Crystal  Symmetry  Case  Method  Result  expt.
rhombohedral ferric iodide  R-3  -  r²SCAN+rVV10  mass density 5.24 g/cm³; signed distance to the hull of all other phases (positive above) 11 meV/atom; cohesive energy 2.61 eV atom⁻¹  -
trigonal Ba2MgCl6  P-31m  -  r²SCAN0  calculated band gap Eg 6.89 eV  -
orthorhombic molybdenum trichloride  Pnna  -  r²SCAN+U+rVV10  max. atomic moment 2.11 μ_B; μ_0M_s 0.00 T; energy of the lowest non-ferromagnetic order relative to the ferromagnetic state -53 meV per magnetic atom  -
orthorhombic GaAl3O6  Pmn2_1  -  HSE  calculated smallest valence-to-conduction band separation at the same k-point 5.90 eV  GaAl3O6 (alloy, R-3c): band gap 7.88 eV (film, XPS energy-loss onset)
TaCo8  I4/mmm  -  r²SCAN  ΔHf 0.04 eV atom⁻¹  -
tetragonal CoThN2  P4/mmm  -  r²SCAN  mean atomic volume 12.6 Å^3/atom  -
FeO  Ama2  -  r²SCAN+U  mass density 5.04 g/cm³  FeO (wüstite, Fm-3m): density 5.7 g/cm³
tetragonal BaXeF8  P422  -  HSE  calculated band gap Eg 4.69 eV  -
monoclinic Cs5Na4Ce3F18  Cm  -  r²SCAN+U  mean atomic volume 19.3 Å^3/atom  -
hexagonal PdNpTe  P6_3/mmc  -  GGA-PBE  calculated band gap Eg 0.00 eV  -
Ba2CuO2Cl  R-3m  -  r²SCAN  ΔHf -2.36 eV atom⁻¹  -
hexagonal CrIr2Zn  P6_3/mmc  ISPIN = 1  r²SCAN  mass density 15.55 g/cm³; cohesive energy 4.95 eV atom⁻¹; DOS at EF 0.57 per eV per atom  -